DFT results

Pb2HfTiO6 (I4mm), -2% biaxial strain in the (100) plane; r²SCAN; V/N 13 Å3/atom
TiCrC2 (R-3m, #166); GGA-PBEsol; V/N 9 Å3/atom
TiMo2NbSi4 (Pmm2, #25); GGA-PBEsol; V/N 15 Å3/atom
HfNbO4 (P4/mmm, #123); GGA-PBEsol; V/N 10 Å3/atom
V2O5 (I4/mmm, #139), pressurized to 1.5 GPa; SevenNet-l3i5 (machine-learned potential); V/N 16 Å3/atom [expt.: V2O5 (Pmmn) at ambient pressure: volume 12.91 Å³/atom (diffraction)]
TiS (P6_3/mmc, #194), ε_[11-20] = -1.5%, uniaxial; SevenNet-0 (machine-learned potential); V/N 15 Å3/atom [expt.: unstrained TiS (P63/mmc): volume 15.18 Å³/atom (diffraction)]
FeSbO4 (Cmmm, #65); GGA-PBEsol; V/N 11 Å3/atom
ZrNbZn2 (Amm2, #38); GGA-PBE; V/N 18 Å3/atom
RuNiSi4 (R-3m, #166), pressurized to 10 GPa; PET-OMat-S (machine-learned potential); V/N 14 Å3/atom
Sr2TiHfO6 (I4/m, #87); r²SCAN; V/N 13 Å3/atom
TaMoN2 (P4/mmm, #123); PET-OMat-S (machine-learned potential); V/N 11 Å3/atom
Li2AsPS6 (Cm, #8); PET-OMat-S+D3(BJ) (machine-learned potential); V/N 20 Å3/atom